Simulation summary

PBE run on Hg4MgSeTe4 (space group I-4), -0.75% uniaxial strain along [110] finished: mean atomic volume = 34.9 A^3/atom
rigid-ion Morse (force field) run on Ba3Ti2SnO9 (space group Amm2), +1.6% uniaxial strain along [001] (remark: doubtful) finished: mean atomic volume = 13.3 A^3/atom
optB88-vdW run on GeBi2Sb2Te7 (space group P3m1), -1.6% (0001) biaxial strain finished: mean atomic volume = 34.0 A^3/atom
MEAM (force field) run on CaMg (space group R-3m), C2/m site ordering finished: mean atomic volume = 31.9 A^3/atom
PBE run on hexagonal GdH3O3, +1% (0001) biaxial strain finished: mean atomic volume = 9.3 A^3/atom [lab value: unstrained GdH3O3 (P63/m): volume 9.00 Å³/atom (diffraction)]
PBE run on CoNiSi2 (space group Pmc21) finished: mean atomic volume = 12.0 A^3/atom
LAK run on BaCaHf2O6 (space group P4/mmm) finished: mean atomic volume = 14.2 A^3/atom
GFN1-xTB (tight binding) run on InGa2BP4 (space group P3m1), P3m1 configuration, 10% heteroatomic pairs finished: mean atomic volume = 20.6 A^3/atom
rVV10 run on CSi2O6 (space group C2) finished: mean atomic volume = 10.4 A^3/atom
PBEsol run on Sn3Si3P8 (space group P-6), pressure: 2 GPa finished: mean atomic volume = 23.8 A^3/atom
PBEsol run on In3GaSe4 (space group I-42m) finished: mean atomic volume = 25.5 A^3/atom
PBEsol run on cubic Laves phase ZrNi2 finished: mean atomic volume = 13.6 A^3/atom [lab value: volume 13.84 Å³/atom (diffraction)]
PBE run on black orthorhombic caesium lead iodide finished: mean atomic volume = 48.6 A^3/atom [lab value: volume 47.46 Å³/atom (295 K, diffraction)]
PBEsol run on B3P2N (space group Cmc21) finished: mean atomic volume = 9.6 A^3/atom
r²SCAN+rVV10 run on BaSnS2 (space group P21/c), -1% uniaxial strain along [010] finished: mean atomic volume = 28.6 A^3/atom [lab value: unstrained BaSnS2 (P21/c): volume 28.57 Å³/atom (diffraction)]
SevenNet-0 (machine-learned potential) run on Hf2NbGeO8 (space group C2/m) finished: mean atomic volume = 10.9 A^3/atom
PET-MAD-S 1.6 (machine-learned potential) run on Si2SnGeO8 (space group Cmm2) finished: mean atomic volume = 9.2 A^3/atom
PBEsol run on GeSn3Si2N8 (space group C2) finished: mean atomic volume = 12.3 A^3/atom
SevenNet-l3i5 (machine-learned potential) run on SnWO5 (space group Pm), +1.6% biaxial strain in the (001) plane finished: mean atomic volume = 14.7 A^3/atom
r²SCAN run on GeSiO4 (space group Cc), +1% (100) biaxial strain finished: mean atomic volume = 14.9 A^3/atom
PET-MAD-S 1.6 (machine-learned potential) run on α-titanium, +1.6% (0001) biaxial strain finished: mean atomic volume = 17.8 A^3/atom [lab value: unstrained Ti (P63/mmc): volume 17.66 Å³/atom (diffraction)]
MACE-MPA-0 (machine-learned potential) run on RuNbO4 (space group Cmmm), +1.2% uniaxial strain parallel to [100] finished: mean atomic volume = 11.7 A^3/atom
MACE-MPA-0 (machine-learned potential) run on ScV3As5 (space group P-62m), pressure: 2 GPa finished: mean atomic volume = 24.4 A^3/atom
MACE-MPA-0 (machine-learned potential) run on GeZr2TiO8 (space group Pmm2) finished: mean atomic volume = 11.0 A^3/atom